{"formula": "fergusonite NbLaO₄", "sg": "C2/c, no. 15", "case": "biaxially strained by +1.2% in the (001) plane", "measured": "NbLaO4 (C2/c): optical gap = 4.35 eV (from a fit that allows for excitons, at an unstated temperature, by diffuse reflectance, on a powder)", "xc": "HLE17", "calculated energy gap [eV]": 3.07}
{"formula": "PdHgF6", "sg": "R-3", "xc": "r2SCAN", "remark": "without LO-TO splitting", "highest-frequency Γ mode without LO–TO splitting [cm⁻¹]": 571}
{"formula": "trigonal TaHf₂Se₂Te₄", "sg": "P3m1, no. 156", "xc": "r2SCAN+rVV10", "formation enthalpy [eV/atom]": -0.95}
{"formula": "Cd8S6SeTe", "sg": "R3m", "xc": "r2SCAN", "average volume per atom [A^3/atom]": 26.9}
{"formula": "tetragonal AgKRb₄Te₂H₂", "sg": "I4/mmm, no. 139", "xc": "vdW-DF2", "remark": "doubtful: the cell and its end members may not have kept one structure", "ΔH_mix relative to Rb₂KTeH (P4/mmm) and Rb₂AgTeH (P4/mmm) [meV per atom]": -13.16}
{"formula": "orthorhombic AuPd", "sg": "Pmma, no. 51", "xc": "PBEsol", "calculated energy gap [eV]": 0.00}
{"formula": "rhombohedral ZrBi₂SrO₆", "sg": "R3, no. 146", "case": "2 GPa", "xc": "HSE12s", "calculated direct gap Eg,dir [eV]": 4.350}
{"formula": "cubic ZnBa₂SbO₆", "sg": "Fm3̄m, no. 225", "case": "lattice fixed to that of Ba₂MgSbO₆", "xc": "WC", "average DOS within approximately ±0.2 eV of the Fermi level [states/eV per atom]": 0.959}
{"formula": "hexagonal ZnMgSi", "sg": "P6̄2m, no. 189", "xc": "LDA", "average DOS within approximately ±0.2 eV of the Fermi level [states/eV per atom]": 0.272}
{"formula": "tetragonal Ag₂SbAlSe₄", "sg": "I4̄, no. 82", "xc": "r2SCAN+D3(BJ)-ATM", "remark": "doubtful: it includes the strain energy of another functional's geometry", "formation enthalpy [eV/atom]": -0.36}
{"formula": "orthorhombic PtRhIrTi", "sg": "Pmmm, no. 47", "case": "-1.5% [100] uniaxial strain", "xc": "HSE06", "lowest ω_opt(Γ) (< 0 if imaginary) [cm⁻¹]": 124.1}
{"formula": "orthorhombic Rh₃Pt", "sg": "Cmmm, no. 65", "xc": "optPBE-vdW", "average DOS within approximately ±0.2 eV of the Fermi level [states/eV per atom]": 1.655, "average Fermi velocity [10⁵ m/s]": 3.777}